DFT results

V5B6 (Cmmm), Fe substituting for V (site 2 of 3), 1 in 20
functional: r2SCAN+rVV10
remark: doubtful: it includes the strain energy of another functional's geometry
substitution energy: 1.77 eV

SnMnNa2O4 (P2/m), Fe_{Mn}, 1 in every 4 substituted
functional: SOGGA
remark: doubtful: it includes the strain energy of another functional's geometry
substitution energy: 0.90 eV

YTaN2O (Pmc21), (110) surface, 9.4 Å film
functional: DFT-PBEsol
theoretical smallest direct gap: 2.381 eV
observed: bulk YTaN2O (alloy, Pnma): band gap = 2.1 eV (diffuse reflectance)

PdHf2H2 (I4/mmm), neutral Vac_{H}, simulation box of 25 atoms
functional: DFT (r2SCAN)
mean outward shift of the defect site's first shell of neighbours: -0.024 Å
largest shift of a host atom: 0.065 Å

PtTi (Pnma), (001) facet, 5.4-Å-thick slab
functional: DFT-PBEsol
surface energy: 2.09 J/m2

Ga8Te3S5 (P1)
functional: CAM-B3LYP
theoretical widest gap near the Fermi level: 3.603 eV
theoretical gap between filled and empty levels: 3.603 eV

SnSSe (C2/m), two-dimensional crystal, 2-layer
functional: optB86b-vdW
ionization energy: 6.28 eV

Ni5Pd2Fe2 (C2/m)
functional: PET-OMat-S (machine-learned potential)
formation energy: -0.04 eV/atom

InCu6O8 (I4/mmm), P_{O}, 1 in every 16 substituted
functional: DFT (r2SCAN)
substitution energy: 3.34 eV

lanthanum vanadate (P4/nbm), (100) facet, 8.6-Å-thick slab
functional: hybrid DFT (HSE06)
surface energy: 0.41 J/m2

Ag8AuPt2 (C2/m), (100) facet, 21.0-Å-thick slab
functional: DFT (r2SCAN)
surface energy: 1.57 J/m2

Ge2Bi2Se5 (P-3m1)
functional: hybrid DFT (HSE06)
theoretical band gap: 0.80 eV

SnInAu2Ba (P4/nmm), (110) facet, 7.3-Å-thick slab
functional: DFT-PBEsol
surface energy: 0.72 J/m2

InAg2 (Pnma), (010) facet, 6.3-Å-thick slab
functional: DFT (r2SCAN)
surface energy: 0.82 J/m2

Al3GaN2SbAs (Cm)
functional: DFT-PBEsol
density of states within about 0.4 eV of the Fermi level: 0.265 states/eV per atom

AlIn4Sb5 (I-4), Ti_{Al}, 1 in every 4 substituted
functional: optB88-vdW
remark: doubtful: the moment doesn't fit the electron count, so bands are partly filled on this k-mesh
net spin moment of the cell: 0.750 μB
largest spin moment on one atom: 0.640 μB